Computed values

Y2ScAlO6 in P-6m2 / MACE-MPA-0 (machine-learned potential) / atomic volume 13.0 Å³ per atom
rutile VO2 / GGA-PBE / magnetic moment 0.33 μB per atom
PtPdNi2Si4 in Pm, -0.8% biaxial strain in the (001) plane / GGA-PBEsol / maximum first-shell Ni–neighbour separation r_max 2.800 Å / strain component in the direction normal to (001) 0.797 %
Sb3InS3Se3 in R3m, #160 / r2SCAN+D4 / m_e* 0.19 m_e
Nb2O5 in Cmmm, #65, +1.6% uniaxial strain along [100], other dimensions held / r²SCAN (remark: doubtful: it includes the strain energy of another functional's geometry) / strain energy per atom -6.386 meV per atom
cubic Ca2Si / GGA-PBE / ν_VRH 0.227 / aggregate compressional wave velocity V_P 5.989 km s⁻¹ / polycrystalline transverse sound velocity 3.561 km s⁻¹ / θ_D from the mean sound velocity 375.1 K
InPS4 in I-4, #82 / GGA-PBE / lattice constant a 5.849 Å / cell length c 9.144 Å / density 2.910 g/cc / average nearest-neighbour interatomic distance 2.137 Å / minimum first-shell coordination distance d_min of In 2.524 Å / maximum first-shell In–neighbour separation r_max 2.524 Å; vs expt.: a = 5.6 Å (tetragonal), density = 3.16 g/cm³ (tetragonal)
InS in P-6m2, #187 / DFT-LDA / theoretical E_g^dir 0.491 eV; vs expt.: InS (orthorhombic, Pnnm): smallest direct gap = 2.58 eV (single crystal, 10 K, optical absorption)
L12 Ni3Ge in Pm-3m, #221 / DFT-LDA / ν_VRH 0.311 / aggregate compressional wave velocity V_P 6.287 km s⁻¹ / polycrystalline transverse sound velocity 3.294 km s⁻¹ / θ_D from the mean sound velocity 499.4 K
Ba2ScNbO6 in Pmm2, -1.2% biaxial strain in the (010) plane / GGA-PBEsol / strain energy per atom 3.931 meV per atom / average in-plane stress (tensile positive) -3.697 GPa
InN in F-43m / GGA-PBEsol / bulk modulus B 136 GPa; vs expt.: InN (wurtzite, P63mc): bulk modulus = 125.5 GPa (X-ray diffraction)
orthorhombic TlBr / r²SCAN (remark: doubtful) / m_e* 0.29 m_e; vs expt.: TlBr (CsCl structure, Pm-3m): electron mass = 0.525 m_e (polaron mass, R point)
ordered Ge1.5Si1.5P4 in Pm, #6 / GGA-PBEsol / atomic volume 21.0 Å³ per atom
IrPt2NiSi4 in Pm / MACE-MPA-0 (machine-learned potential) / bulk modulus B 183 GPa
Ge4SiC3 in P3m1 / GGA-PBE / near-Fermi-level density of states (DOS, window half-width ≈ 0.2 eV) 0.209 states/eV per atom
Ni2Mn3O8 in Cmce, #64 / r²SCAN / maximum local spin moment 2.880 μB